compound & symmetry & case & method & theoretical Eg (direct) [eV] & experimental value \\
\hline
thallous iodide (TlI) & #216 & - & r²SCAN+rVV10 & 2.988 & TlI (Cmcm): band gap = 2.87 eV (single crystal, 2 K, polarised reflectance) \\
Sn2HfSiO8 & C2 & on the lattice of Sn2GeSiO8 & DFT (PBE) & 2.990 & - \\